{"formula": "MnCo2Ge", "sg": "Fm-3m", "case": "-0.8% uniaxial strain along [111]", "xc": "WC", "electronic density of states near the Fermi level (within about 0.2 eV) [states/eV per atom]": 0.324, "average Fermi velocity [10⁵ m/s]": 4.989, "electron spin polarization in an energy window around E_F [%]": 98.18, "largest atomic spin magnetic moment [μ_B]": 2.917, "experiment": "unstrained MnCo2Ge (Fm-3m): ordered moment 3.25 μB (for Mn, XMCD)"}
{"formula": "Zr3BC3", "sg": "#123", "xc": "WC", "electronic density of states near the Fermi level (within about 0.2 eV) [states/eV per atom]": 0.234}
{"formula": "RuIr2Cu", "sg": "P4/mmm", "xc": "PBEsol+SOC", "electronic density of states near the Fermi level (within about 0.2 eV) [states/eV per atom]": 0.806, "average Fermi velocity [10⁵ m/s]": 4.568}
{"formula": "InB3PSb3", "sg": "#25", "xc": "DFT-LDA", "electronic density of states near the Fermi level (within about 0.2 eV) [states/eV per atom]": 0.259}
{"formula": "SrCr2Sb2", "sg": "P-3m1", "xc": "DFT-LDA", "electronic density of states near the Fermi level (within about 0.2 eV) [states/eV per atom]": 0.740, "electron spin polarization in an energy window around E_F [%]": -12.10, "largest atomic spin magnetic moment [μ_B]": 3.416}
{"formula": "Ba2N2F", "sg": "C2/c", "case": "+1% biaxial strain in the (001) plane", "xc": "r2SCAN meta-GGA", "electronic density of states near the Fermi level (within about 0.2 eV) [states/eV per atom]": 0.374, "strain energy [meV atom⁻¹]": 0.814, "mean in-plane stress σ_∥ (positive = tensile) [GPa]": 0.592}
{"formula": "HgPb2Sn2Te5", "sg": "Imm2", "xc": "AM05", "electronic density of states near the Fermi level (within about 0.2 eV) [states/eV per atom]": 0.282}
{"formula": "Pt2Al3", "sg": "#164", "xc": "r²SCAN+D3(BJ)", "electronic density of states near the Fermi level (within about 0.2 eV) [states/eV per atom]": 0.163, "ħω_p (directional average) [eV]": 5.575, "in-plane Drude plasma frequency [eV]": 6.109, "free-carrier plasma energy in the c direction [eV]": 4.312, "ρ_0λ averaged over transport directions [10⁻¹⁶ Ω m²]": 17.14, "ρλ figure of merit for basal-plane transport [10⁻¹⁶ Ω m²]": 14.26}
{"formula": "BaP2", "sg": "#141", "xc": "DFT (PBEsol)", "remark": "doubtful", "electronic density of states near the Fermi level (within about 0.2 eV) [states/eV per atom]": 0.322}
{"formula": "LuCoIrGe2", "sg": "#119", "case": "on the lattice of LaCoIrGe2", "xc": "r²SCAN-L", "electronic density of states near the Fermi level (within about 0.2 eV) [states/eV per atom]": 0.475}
{"formula": "Ga5N2AsSb2", "sg": "#160", "xc": "DFT-LDA", "electronic density of states near the Fermi level (within about 0.2 eV) [states/eV per atom]": 0.173}
{"formula": "nickel nitride (Ni3N)", "sg": "#187", "xc": "DFT (PBEsol)", "electronic density of states near the Fermi level (within about 0.2 eV) [states/eV per atom]": 0.891, "average Fermi velocity [10⁵ m/s]": 2.049, "electron spin polarization in an energy window around E_F [%]": -42.95, "Hill-averaged shear modulus G_H [GPa]": 85.82, "VRH Young's modulus [GPa]": 228.1, "C11 [GPa]": 341.9}
{"formula": "Ti2Ge", "sg": "#129", "xc": "r²SCAN-L", "electronic density of states near the Fermi level (within about 0.2 eV) [states/eV per atom]": 0.903}
{"formula": "Ti5Al", "sg": "#65", "xc": "DFT (PBEsol)", "electronic density of states near the Fermi level (within about 0.2 eV) [states/eV per atom]": 1.263, "ħω_p (directional average) [eV]": 3.038, "ρ_0λ averaged over transport directions [10⁻¹⁶ Ω m²]": 11.59}
{"formula": "Mo2IrZn", "sg": "P4/mmm", "xc": "PBEsol+SOC", "electronic density of states near the Fermi level (within about 0.2 eV) [states/eV per atom]": 0.886}
{"formula": "TiRhSi", "sg": "P63/mmc", "xc": "r²SCAN+D3(BJ)", "electronic density of states near the Fermi level (within about 0.2 eV) [states/eV per atom]": 0.609}